formula	space group	case	theory	remark	result	experimental value
CaTiO3	P4mm	-	DFT-PBEsol	doubtful: two programs disagree under PBEsol	static dielectric constant 43	CaTiO3 (perovskite): static permittivity 170 (at 50 Hz)
BaNiS2	P4/nmm, no. 129	uniaxial [110] strain of -1%	DFT-PBEsol	doubtful	density of states within about 0.2 eV of the Fermi level 0.490 states/eV per atom	-
Co7Fe2Ni	P3m1, no. 156	(0001) in-plane biaxial strain of +4.5%	PW91	-	magnetic moment 1.7 μB/atom	-
IMgPZn	-	freestanding sheet	DFT (LDA)	doubtful	electron affinity 2.5 eV	-
ilmenite CdO3Sn	-	-	DFT (LDA)	-	calculated smallest direct gap 0.871 eV	band gap 3.07 eV (ilmenite)
Ti2Cl3I3	Amm2	-1% uniaxial strain along [100]	PBE+D3(BJ)	-	largest spin moment on one atom 0.138 μB; energy relative to the unstrained cell 0.623 meV/atom; uniaxial stress, positive in tension -0.617 GPa	-
SbSiSr	R3, no. 146	-	DFT-PBEsol	-	density 4.520 g/cm³; mean distance to the nearest neighbour 2.760 Å; lattice constant a 10.30 Å; lattice constant c 11.40 Å; mean distance from the Sb site to its 3 nearest neighbours 2.891 Å	-
CuPt-ordered In0.5Ga0.5P	R3m, no. 160	uniaxial [0001] strain of +0.5%	DFT-PBEsol	-	volume 23 Å³/atom	-
MoO3Pb	Pm-3m, no. 221	pressure: 20 GPa	SCAN	-	density of states within about 0.2 eV of the Fermi level 0.359 states/eV per atom	-
GeN2Zn	P2_1/c, no. 14	-	DFT (r2SCAN)	doubtful: it includes the strain energy of another functional's geometry	energy relative to the R3m structure -119.0 meV/atom	-
HfZrSnO6	P3m1	at 10 GPa	DFT-PBE	-	lattice constant a 3.533 Å; lattice constant c 8.916 Å; density 8.347 g/cm³; mean distance to the nearest neighbour 2.174 Å; shortest distance from O to its first shell of neighbours 2.167 Å; longest distance from O to its first shell of neighbours 2.546 Å	-
Al2GaN3	P3m1, no. 156	-	GW (G0W0 from PBE)	-	calculated smallest direct gap 4.432 eV	Al2GaN3 (alloy, P63mc): band gap 4.87 eV (film, optical transmittance and reflectance)
As3Se2S	P-3m1	at 10 GPa	DFT-PBEsol	-	lattice constant a 3.949 Å; lattice constant c 7.893 Å; density 6.462 g/cm³; mean distance to the nearest neighbour 2.616 Å; shortest distance from S to its first shell of neighbours 2.571 Å; longest distance from S to its first shell of neighbours 2.571 Å	-
Ag2Cu2OS	Cmm2, no. 35	uniaxial [100] strain of -3%	SevenNet-l3i5 (machine-learned potential)	doubtful: it relaxed to a cell whose proportions differ from the given one's by over 8%	energy relative to the unstrained cell 1.061 meV/atom; uniaxial stress, positive in tension -0.588 GPa	-
CuGaPCl	I212121	-1% biaxial strain in the (100) plane	DFT-PBEsol	-	longest distance from Cu to its first shell of neighbours 2.198 Å; strain normal to the (100) plane 1.339 %	-
CuO4Rh2	Fd-3m, no. 227	pressure: 3 GPa	PW91+U	doubtful: the average over energy may be far from the value at the Fermi level itself, and can even change the other way	density of states within about 0.4 eV of the Fermi level 0.632 states/eV per atom; spin polarisation near the Fermi level -29.85 %	-